Simulation summary

Compound  Space group  System  Theory  Result  observed
BaAlSi  P-6m2  -  r2SCAN  density of states within about 0.2 eV of the Fermi level 0.466 states/eV per atom; mean Fermi velocity 4.892 10⁵ m/s  -
InGaSb2  Pmn21  (100) surface, 4.5 Å film  PBEsol  surface energy 0.41 J/m2  -
WMo₃Se₄Te₄  Pm  -  rev-vdW-DF2  calculated widest gap near the Fermi level 0.631 eV; calculated gap between filled and empty levels 0.631 eV  -
clinoenstatite-type MgGeO₃  -  -  PBE  lattice constant a 9.751 Å; lattice constant b 9.083 Å; lattice constant c 5.243 Å; density 4.225 g/cm³; mean distance to the nearest neighbour 1.830 Å; β of the conventional cell 101.1 °  a = 9.59, b = 8.923, c = 5.155 Å (high clinopyroxene, 40 K, X-ray powder diffraction, on the paper's own axes); MgGeO3 (ilmenite, R-3): density = 4.97 g/cm³
NbWSe₄  P6̄m2  Sb replacing W, 1 out of 4  r2SCAN+D3(BJ)  density of states within about 0.4 eV of the Fermi level 0.465 states/eV per atom  -
(101̄0) hcp Pd surface  P6₃/mmc  film thickness 14.4 Å  revPBE  work function 5.03 eV  Pd (Fm-3m): work function = 5.12 eV (given as minus the chemical potential of the bulk metal)
(112̄0) SrPbF₄ surface  R3̄m  film thickness 6.3 Å  PET-MAD-S 1.6+D3(BJ) (machine-learned potential)  surface energy 0.61 J/m2  -
(1 1 0) TiCo surface  Pm3̄m  film thickness 6.2 Å  PBEsol  mean distance to the nearest neighbour 2.462 Å; distance between the film's outermost nuclei 4.262 Å; shortest distance between two atoms 2.369 Å  -